compound & space group & system & theory & result & lab value \\
\hline
Bi2Te2S & - & freestanding sheet & DFT (PBEsol) & lattice constant a 4.217 Å; mean distance to the nearest neighbour 2.996 Å; height between the outermost atoms 7.007 Å; mean distance from S to its 6 nearest neighbours 2.981 Å & - \\
tetragonal ordered Sn0.25Si0.75 & P-4m2, tetragonal & Bi_Sn, 25% Bi & DFT (r2SCAN) & lattice constant a 4.049 Å; lattice constant c 5.770 Å; mean distance from the doped site to its 4 nearest neighbours 2.674 Å; change in volume per atom 1.134 % & - \\
trigonal ScAgP2S6 & P-31c, trigonal & - & PBE+D3(BJ) & lattice constant a 6.120 Å; lattice constant c 12.64 Å; density 3.296 g/cm³; mean distance to the nearest neighbour 2.162 Å; mean spacing of the layers 6.323 Å & a = 6.174, c = 12.897 Å (diffraction) \\
orthorhombic HfWO4 & Cmmm, orthorhombic & Sb_W, under -1% of biaxial strain in the (001) plane ({001} on the underlying tetragonal axes), 25% Sb & DFT (PBE) & lattice constant a 6.759 Å; lattice constant b 6.931 Å; lattice constant c 3.181 Å; mean distance from the doped site to its 6 nearest neighbours 2.251 Å; change in volume per atom 2.501 % & - \\
InAs & - & - & DFT (PBEsol) & lattice constant a 6.091 Å & a = 6.04 Å (cubic) \\
trigonal WMoS2Te2 & P3m1, trigonal & Cl_S (next to 3 Mo), 1 in 8 & PBE+D3(BJ) & lattice constant a 3.311 Å; lattice constant c 12.84 Å; mean distance from the doped site to its 3 nearest neighbours 2.496 Å; change in volume per atom 0.422 % & - \\
γ-ZnCl2 & - & Sb_Zn, 1 in 8 & PBE+D3(BJ) & lattice constant a 3.699 Å; lattice constant c 11.04 Å; mean distance from the doped site to its 4 nearest neighbours 2.739 Å; change in volume per atom 4.490 % & - \\
hexagonal PbHCl & P63/mmc, hexagonal & - & DFT (PBEsol) & lattice constant a 3.927 Å; lattice constant c 8.528 Å; density 7.106 g/cm³; mean distance to the nearest neighbour 2.549 Å; shortest distance between two atoms 2.267 Å & - \\